{"formula": "ordered CdS₀.₆₂₅Te₀.₃₇₅", "sg": "#156", "xc": "PET-MAD-S 1.6 (machine-learned potential)", "elastic stiffness constant C44 [GPa]": 12.75, "ν_VRH": 0.362, "longitudinal sound speed in the polycrystalline material [km/s]": 3.667, "shear sound speed (polycrystalline) [km/s]": 1.704, "ΘD (elastic) [K]": 186.7}
{"formula": "PtNi2Zn", "sg": "I-4m2", "xc": "r2SCAN+rVV10", "mean density of states in a window of roughly ±0.2 eV centred on EF [states/eV per atom]": 0.751, "mean carrier speed at the Fermi energy [10⁵ m/s]": 3.075, "degree of spin polarisation around EF [%]": -65.39, "maximum spin magnetic moment on a single atom [μB]": 0.847}
{"formula": "NaLi₂BN₂", "sg": "#139", "xc": "DFT-PBEsol", "remark": "doubtful: two programs disagree under PBEsol", "wavenumber of the lowest-lying optical phonon at the Brillouin zone centre (negative if imaginary) [1/cm]": 78.95}
{"formula": "Sr3ZnO", "sg": "Pm-3m", "xc": "SCAN", "calculated bandgap energy [eV]": 0.00}
{"formula": "HfPd₅", "sg": "#65", "xc": "SCAN+rVV10", "mean atomic volume [Å^3/atom]": 15.2}
{"formula": "δ′-Ti2N", "sg": "I41/amd", "case": "-1% biaxial strain in the (100) plane", "xc": "PET-OMAD-S (machine-learned potential)", "mean atomic volume [Å^3/atom]": 12.2, "lab value": "unstrained Ti2N (I41/amd): volume 12.58 Å³/atom (diffraction)"}
{"formula": "W₃VGeSi₇", "sg": "#99", "xc": "PET-MAD-S 1.6 (machine-learned potential)", "shear modulus (VRH average) [GPa]": 169.9, "Young's modulus (Voigt–Reuss–Hill average) [GPa]": 394.1, "elastic stiffness constant C11 [GPa]": 350.8, "elastic stiffness constant C12 [GPa]": 122.9, "elastic stiffness constant C13 [GPa]": 85.30, "elastic stiffness constant C33 [GPa]": 453.0}
{"formula": "BaLaAg2Zn2", "sg": "P-3m1", "xc": "r2SCAN+SOC", "mean density of states in a window of roughly ±0.2 eV centred on EF [states/eV per atom]": 0.700}
{"formula": "Rb₂Ra₂S₂O", "sg": "#8", "xc": "DFT-PBEsol", "static dielectric constant κ": 10.6}
{"formula": "Te₄Bi₃AsSe₂", "sg": "#8", "xc": "PET-OMat-S+D3(BJ) (machine-learned potential)", "shear modulus (VRH average) [GPa]": 19.95, "Young's modulus (Voigt–Reuss–Hill average) [GPa]": 50.15, "ν_VRH": 0.257}
{"formula": "titania(B)", "sg": "#12", "case": "under uniaxial strain of +1% in the [001] direction", "xc": "DFT-PBEsol", "wavenumber of the lowest-lying optical phonon at the Brillouin zone centre (negative if imaginary) [1/cm]": 125.6, "⟨ε∞⟩": 6.062, "long-wavelength index of refraction (isotropic average)": 2.462, "lab value": "unstrained TiO2 (P42/mnm): electronic permittivity 6.34 (average over crystal directions); unstrained TiO2 (anatase, I41/amd): refractive index 2.554 (at 589 nm)"}
{"formula": "RbLi2F3", "sg": "Immm", "xc": "DFT-r2SCAN", "mean atomic volume [Å^3/atom]": 12.1}
{"formula": "TiOs₂Sn", "sg": "#225", "xc": "DFT (LDA)", "ν_VRH": 0.299, "longitudinal sound speed in the polycrystalline material [km/s]": 5.423, "shear sound speed (polycrystalline) [km/s]": 2.903, "ΘD (elastic) [K]": 389.9}
{"formula": "ordered Mg₀.₇₅Zn₀.₂₅O", "sg": "#6", "xc": "DD-r2SCANH", "calculated smallest valence-to-conduction band gap at the same k-point [eV]": 5.857}
{"formula": "B₄P₂AsSb", "sg": "#38", "xc": "PET-OMat-S (machine-learned potential)", "mean atomic volume [Å^3/atom]": 13.8}
{"formula": "LiTlO", "sg": "#166", "xc": "MACE-MPA-0+D3(BJ) (machine-learned potential)", "ΔHf [eV per atom]": -1.35}
{"formula": "Ba₂BN₂I", "sg": "#166", "xc": "DFT-r2SCAN", "ΔHf [eV per atom]": -1.56}
{"formula": "Ba₃Mg₂Zn", "sg": "#123", "xc": "AM05", "ΔHf [eV per atom]": -0.04}
{"formula": "BaPtInSn₂", "sg": "#44", "xc": "GAM", "mean density of states in a window of roughly ±0.2 eV centred on EF [states/eV per atom]": 0.461}
{"formula": "BeCd₂Zn₂Te₅", "sg": "#44", "xc": "DFT-PBEsol", "remark": "doubtful", "static dielectric constant κ": 11.3}
{"formula": "Sr₂LaFeO₆", "sg": "#225", "xc": "DFT-PBEsol", "remark": "not the ground state; doubtful: two programs disagree under PBEsol", "wavenumber of the lowest-lying optical phonon at the Brillouin zone centre (negative if imaginary) [1/cm]": -162.8}
{"formula": "MgAg₂ZrSe₄", "sg": "#121", "xc": "TASK", "remark": "doubtful", "harmonic mean of the directional hole effective masses [m0]": 2.011}
{"formula": "MoSi₂C₃", "sg": "#44", "xc": "DFT-PBEsol", "mean atomic volume [Å^3/atom]": 11.1}
{"formula": "Pd₅In", "sg": "#187", "xc": "DFT-PBEsol", "bulk modulus B0 [GPa]": 168}